Simulation summary

1. Fe3Pt, (111) film, about 9 Å thick: GGA-PBE (remark: doubtful) spin polarisation near the Fermi level -76.94 %
2. awaruite (Ni3Fe), neutral H interstitial defect, cell size N_atoms = 32: LDA spin polarisation near the Fermi level -52.73 %, net spin moment of the cell 35.91 μB, largest spin moment on one atom 2.718 μB
3. bcc Fe (Im-3m), (111) surface, 7.2 Å film: GGA-PBEsol spin polarisation near the Fermi level 1.59 %, largest spin moment on one atom 2.751 μB
4. LiLaVO4 (P4/nmm, tetragonal), (1 0 0) facet, slab thickness = 3.8 Å: GGA-PBE (remark: doubtful: differences from other cells or methods may come from unequal k-meshes, smearings or other settings) spin polarisation near the Fermi level 99.28 %
5. face-centered cubic gold, Fe substitutional, 1 out of 27: GGA-PBEsol spin polarisation near the Fermi level -31.32 %, net spin moment of the cell 2.531 μB, largest spin moment on one atom 2.972 μB
6. copper chromium diselenide (R3m, rhombohedral): LDA (remark: doubtful) spin polarisation near the Fermi level 25.83 %
7. iron palladium (R-3m, rhombohedral), (11-20) facet, slab thickness = 8.2 Å: GGA-PBE (remark: doubtful) spin polarisation near the Fermi level -66.28 %
8. SrBaRhO4 (I4mm, tetragonal): GGA-PBE (remark: doubtful) spin polarisation near the Fermi level -23.74 %, largest spin moment on one atom 0.362 μB
9. CoTi (Pm-3m, cubic): RPBE (remark: doubtful) spin polarisation near the Fermi level 31.82 %, largest spin moment on one atom 0.819 μB
10. Tl2NiSnTe4 (I-42m), (100) surface, 12.5 Å film: GGA-PBEsol (remark: doubtful) spin polarisation near the Fermi level -18.13 %
11. L10 NiPt (P4/mmm): GGA-PBE spin polarisation near the Fermi level -42.24 %, largest spin moment on one atom 0.746 μB [measured: Ni0.5Pt0.5 (alloy, Fm-3m): ordered moment 0.28 μB (for Ni, magnetic diffuse neutron scattering)]
12. CoAgAl2 (P4/mmm), (110) surface, 4.0 Å film: GGA-PBEsol (remark: doubtful) spin polarisation near the Fermi level -11.13 %
13. ScVTe10 (Amm2, orthorhombic), nanosheet, 1 layer thick: PBE+D3(BJ) spin polarisation near the Fermi level 34.23 %, largest spin moment on one atom 1.034 μB
14. Fe2Co3Ni3 (Pmmm, orthorhombic), Pt on the Co site (next to 2 Co, 4 Fe and 6 Ni), 8.33% Pt-doped: GGA-PBEsol spin polarisation near the Fermi level -43.46 %, net spin moment of the cell 46.64 μB, largest spin moment on one atom 2.717 μB
15. CoAg (P-6m2, hexagonal), (11-20) facet, slab thickness = 8.0 Å: GGA-PBE (remark: doubtful) spin polarisation near the Fermi level -66.66 %
16. Cu3Au-type MnZn3, (1 1 1) facet, slab thickness = 8.8 Å: GGA-PBEsol (remark: not the ground state; doubtful) spin polarisation near the Fermi level -25.72 %
17. Al3V3N8 (P-6, hexagonal), C on the N site (next to 3 V), 6.25% C-doped: GGA-PBEsol (remark: doubtful) spin polarisation near the Fermi level -2.69 %, net spin moment of the cell 0.364 μB, largest spin moment on one atom 0.133 μB
18. L21 FeCo2Ge, (1 1 0) facet, slab thickness = 8.1 Å: GGA-PBE spin polarisation near the Fermi level -22.18 %, largest spin moment on one atom 2.947 μB
19. D03 triiron silicide, (1 1 0) facet, slab thickness = 4.0 Å: GGA-PBE (remark: doubtful) spin polarisation near the Fermi level -58.10 %
20. YTiO3 (R3c): r²SCAN (remark: doubtful: the average over energy may be far from the value at the Fermi level itself, and can even change the other way) spin polarisation near the Fermi level 97.58 %
21. NiCr2O4 (Fd-3m), neutral O interstitial, 28-atom cell: r²SCAN spin polarisation near the Fermi level 83.15 %, net spin moment of the cell 14 μB, largest spin moment on one atom 2.812 μB
22. FeCoB (Fmmm, orthorhombic): GGA-PBEsol spin polarisation near the Fermi level -19.93 %, largest spin moment on one atom 1.770 μB
23. cobalt aluminide (P213, cubic), neutral antisite Al on the Co sublattice, cell size N_atoms = 32: GGA-PBE spin polarisation near the Fermi level -6.51 %, largest spin moment on one atom 0.319 μB
24. CoPtAgAl (F-43m, cubic), (1 1 0) facet, slab thickness = 8.6 Å: r²SCAN spin polarisation near the Fermi level -26.45 %
25. VSn2PtS8 (P2): PBE+D3(BJ) spin polarisation near the Fermi level 64.58 %, largest spin moment on one atom 1.143 μB
26. MoVSeTe3 (P3m1, trigonal), Br on the Te site (site 1 of 3), 1 out of 12: rev-vdW-DF2 spin polarisation near the Fermi level -17.83 %, net spin moment of the cell 2.451 μB, largest spin moment on one atom 0.604 μB
27. MoSi3C4 (P-43m, cubic): GGA-PBE (remark: not the ground state) spin polarisation near the Fermi level 19.91 %, energy of mixing from SiC and MoC in the F-43m structure 297.2 meV/atom
28. Heusler TiCo2Sn, Ni on the Co site, 25% Ni-doped: GGA-PBE (remark: doubtful: the average over energy may be far from the value at the Fermi level itself, and can even change the other way) spin polarisation near the Fermi level -12.00 %
29. NiCu (C2/m, monoclinic), (1 0 0) facet, slab thickness = 16.2 Å: GGA-PBEsol (remark: doubtful) spin polarisation near the Fermi level -30.38 %
30. L12 Pt3Mn, (1 1 1) facet, slab thickness = 9.1 Å: RPBE spin polarisation near the Fermi level -4.28 %, largest spin moment on one atom 4.005 μB
31. Mn3Ge (P63/mmc, hexagonal), (0001) facet, slab thickness = 8.2 Å: GGA-PBEsol spin polarisation near the Fermi level 49.13 %, largest spin moment on one atom 1.027 μB
32. WMo3Co4 (P-6m2, hexagonal): GGA-PBEsol spin polarisation near the Fermi level -10.30 %